| Formula | Space group | Case | Method | Calculated smallest valence-to-conduction band separation at the same k-point [eV] | measured |
|---|---|---|---|---|---|
| rock-salt strontium monotelluride | Fm$\bar{3}$m | geometry optimized at the r²SCAN+rVV10 level | HSE06 with spin-orbit coupling | 3.00 | smallest direct gap 3.6 eV (optical spectroscopy) |
| Ca3Al2Si3O12 | Ia-3d | - | LAK | 5.92 | - |